Computed values

Li3Se4 (space group P1) was studied in r2SCAN+rVV10, where its theoretical smallest direct gap equals 1.44 eV.

BeSiP2 (space group C222) (temperature: 300) was studied in DFT (r2SCAN), where its lattice contribution to the thermal conductivity at 300 K, maximized over direction (Boltzmann equation, r2SCAN functional) equals 119.28 W m⁻¹ K⁻¹, its isotope-pure κ_ph at T = 300 K, averaged over directions (BTE, r2SCAN) equals 115.56 W m⁻¹ K⁻¹, its four-phonon scattering rate of heat-carrying phonons normalized to their total rate at 300 K (Boltzmann equation, r2SCAN functional) equals 5.4 %, its phonon mean free path at 50% cumulative lattice thermal conductivity at 300 K (BTE, r2SCAN) equals 641.3 nm, its κ_L along a at 300 K (BTE, r2SCAN) equals 112.06 W m⁻¹ K⁻¹ and its κ_L along b at 300 K (r2SCAN, phonon BTE) equals 109.07 W m⁻¹ K⁻¹.

LaMoO3 (space group R-3) was studied in r2SCAN+DMFT at 600 K with no U on the anions, paramagnetic, at long wavelengths, where its long-wavelength refractive index from DMFT equals 2.37.

tellurantimony (antimony telluride) was studied in rev-vdW-DF2, where its E_f equals -0.12 eV per atom. Experimentally, it has a formation enthalpy of -58.9 kJ/mol (at 298 K, by electromotive force measurements).

Within DFT (r2SCAN), α-pentatantalum trisilicide (wavelength: 633, thickness: 10) is found to have a b* value of 5, a CIELAB chroma C*_ab of 5, a solar absorptance of a flat surface of 43 %, a light transmittance τ_v of a layer of thickness 10 nm under daylight illumination of 24 %, a width of the spectral range with hyperbolic behavior of 0.00 eV and a 633 nm reflectivity contrast between light polarizations of 0 points.

cubic Cu4Zn3Sn (space group Im-3m, No. 229) was studied in DFT (r2SCAN), where its modulus of elasticity in shear equals 36 GPa and its E-modulus equals 97 GPa.

Within r2SCAN+D4, trigonal germanium arsenide (space group P-3m1, No. 164) is found to have a net magnetic moment μ of 0.00 Bohr magnetons per atom.

SnGeTe2 (space group Cc) was studied in phonons at Γ and the response to a field (r2SCAN), where its total (electronic + ionic) dielectric constant passed to AMSET equals 72.4 and its ħω_po equals 16 meV.

rhombohedral platinum sesquisulfide (space group R-3m, No. 166) was studied in r2SCAN+rVV10, where its mass density equals 8.97 g cm⁻³, its energy above the convex hull of competing phases equals 77 meV/atom, its crystal binding energy relative to isolated atoms equals 4.69 eV per atom and its density of states at the Fermi level equals 0.21 per eV per atom.

Within r2SCAN+rVV10, the (01-12) surface of Te4I (space group R-3m) (remark: perhaps lowered by a distortion) is found to have a surface energy of 0.23 J m-2.

tetragonal Mg2CdN2 (space group I4/mmm, No. 139) was studied in DFT (r2SCAN), where its compression modulus equals 85 GPa.

CaGe3Se4 (space group P1) was studied in B3LYP, where its static dielectric constant κ equals 15.3.

monoclinic bismuth tantalate (space group C2/c, No. 15) was studied in r2SCANh, where its theoretical band-gap energy equals 4.19 eV. Experiment gives BiTaO4 (phase not stated) a band gap of 2.7 eV.

a (10-11)-oriented hexagonal Lu2Al3C3N surface (space group P63/mmc, No. 194) was studied in DFT (r2SCAN) (remark: may be polar), where its surface energy equals 2.14 J m-2.

Within DFT (r2SCAN), the (321) surface of CaBe2Zn9 (space group I41/amd) is found to have a surface energy of 1.26 J m-2.

Within DFT (r2SCAN), the (111) surface of MnFe2Co (space group F-43m) is found to have a surface energy of 2.36 J m-2.

trigonal CdGa4ON4 (space group P3m1, No. 156) (spin-restricted) was studied in DFT (r2SCAN), where its E_f equals -0.72 eV per atom.

tetragonal Pd5CuBe3 (space group I4mm, No. 107) was studied in DFT (r2SCAN), where its compression modulus equals 182 GPa.

Within r2SCAN, from the Fermi surface, cubic ThScRu4 (space group F-43m, No. 216) is found to have a mean free-carrier plasma frequency ω_pl of 3.00 eV.

tetragonal NaCa2Ga2N2H (space group I4/mmm, No. 139) was studied in DFT (r2SCAN), where its mass density equals 3.67 g cm⁻³, its energy above the convex hull of competing phases equals 49 meV/atom, its crystal binding energy relative to isolated atoms equals 3.52 eV per atom and its density of states at the Fermi level equals 0.11 per eV per atom.

orthorhombic aluminum titanate (space group Pnnm, No. 58) was studied in hybrid DFT (HSE06), where its net magnetic moment μ equals 0.00 Bohr magnetons per atom.

Within DFT (r2SCAN), tetragonal IrBe2 (space group I4/mmm, No. 139) is found to have a net magnetic moment μ of 0.00 Bohr magnetons per atom.

Within DFT (r2SCAN), rhombohedral Ir2Pt6BeSi3 (space group R3m, No. 160) is found to have a min. mode Gruneisen parameter at Γ (wavenumbers over 50 cm⁻¹) of 1.73, a Grüneisen constant of the highest-wavenumber vibration at the Brillouin zone centre of 2.38, a dω/dP of the highest-frequency Γ-point mode of 5.12 cm⁻¹ per GPa, an ω_max(Γ) without LO-TO splitting of 513 cm^-1, a Raman pressure coefficient ∂ω/∂p (highest-frequency Raman line) of 5.12 cm⁻¹ per GPa and a hydrostatic bulk modulus of 238 GPa.

Within DFT (r2SCAN), KBaInWO6 (space group F-43m) is found to have an atomic volume of 13.6 Å³ per atom.

Within DFT (r2SCAN), Ru2ZrSb (space group I4/mmm) (remark: the magnetic order is undecided) is found to have a net magnetic moment μ of 0.25 Bohr magnetons per atom.

bismutocolumbite (bismuth niobate) was studied in G0W0 with spin-orbit coupling, where its theoretical band-gap energy equals 4.47 eV. In experiments on it, the optical gap is 3.08 eV (at an unstated temperature, by diffuse reflectance, on a polycrystal).

Within DFT (r2SCAN), tetragonal Mn4Ni2Al3 (space group I4/mmm, No. 139) is found to have an atomic volume of 12.9 Å³ per atom.

Within DFT (r2SCAN), cubic ZrCoAs (space group F-43m, No. 216) is found to have a theoretical smallest direct gap of 2.16 eV.

a (112)-oriented tetragonal La2MoO6 surface (space group I41/acd, No. 142) was studied in DFT (r2SCAN), where its surface energy equals 0.70 J m-2.

Within r2SCAN+rVV10, tetragonal ZnBeSe2 (space group P-4m2, No. 115) is found to have a compression modulus of 74 GPa.

tetragonal TlGaGeSiO6 (space group I41/a, No. 88) was studied in DFT (r2SCAN), where its atomic volume equals 15.8 Å³ per atom.

Mg4CuAg3Sb4 (space group I-4c2) was studied in hybrid DFT (HSE06), where its theoretical smallest direct gap equals 0.63 eV.